Simulation summary

compound; symmetry; case; theory; remark; result; lab value
alpha-BiB3O6; -; -; revTPSS; -; "elastic constant C33 120 GPa; elastic constant C44 6.2 GPa; elastic constant C66 65.6 GPa"; -
InPS4; I-4; -; r2SCAN; -; theoretical band gap 2.87 eV; band gap = 3.44 eV
chalcopyrite CdSiAs2; I-42d; on the r2SCAN structure; an optimally tuned hybrid with spin-orbit coupling; -; theoretical least direct gap 1.41 eV; band gap = 1.52 eV
KEuSiS4; P21; -; r²SCANh; -; magnetic moment 0.86 μB per atom; -
L21 Ni2TiGa; -; -; BEEF-vdW; -; magnetic moment 0.00 μB per atom; -
scheelite-type SrWO4; -; -; PET-MAD, harmonic, on a structure that the potential relaxed and DFT didn't; without LO-TO splitting; highest zone-center phonon 929 cm⁻¹; highest zone-centre phonon = 921 cm⁻¹ (room-temperature Raman scattering)
beta-FeSe; P4/nmm; -; LAK; -; volume 23.5 Å³ per atom; volume = 19.68 Å³/atom (293 K, diffraction)
wolframite-type MgWO4; -; -; optB88-vdW; -; formation energy -2.72 eV per atom; formation enthalpy = -345.2 kcal/mol, or -2.495 eV/atom (298 K)
orthorhombic GeS2; Fdd2; on the r2SCAN+rVV10 structure; diffusion Monte Carlo; -; cohesive energy 3.68 eV per atom; GeS2 (phase not stated): cohesive energy = 3.63 eV per atom (heats of formation)
cubic SiB6; -; -; LDA; -; formation energy 0.48 eV per atom; SiB6 (phase not stated): formation enthalpy = -117 kJ/mol
alpha-Fe2O3; -; -; RPBE; -; volume 10.4 Å³ per atom; volume = 10.06 Å³/atom (diffraction)
rocksalt EuS; -; -; vdW-DF2; -; "isotropic shear modulus 35.3 GPa; isotropic Young's modulus 85.3 GPa; isotropic Poisson's ratio 0.206; elastic constant C11 118 GPa; elastic constant C12 13.4 GPa; elastic constant C13 13.4 GPa"; C11 = 131 GPa (cubic, 77 K), C12 = 11 GPa (ultrasonic velocity)
8H hexagonal perovskite LiBa4Ta3O12; -; -; revPBE; of the electrons alone, at long wavelengths; "refractive index 2.14; birefringence 0.0756"; -
FeB-type MnB; Pnma; -; B3LYP; -; volume 8.7 Å³ per atom; volume = 8.58 Å³/atom (diffraction)
B1 FeO; -; -; r²SCAN+U; -; formation energy -1.42 eV per atom; formation enthalpy = -272 kJ/mol
IrSe2; Pnma; -; BLYP; -; volume 21.6 Å³ per atom; volume = 19.35 Å³/atom (diffraction)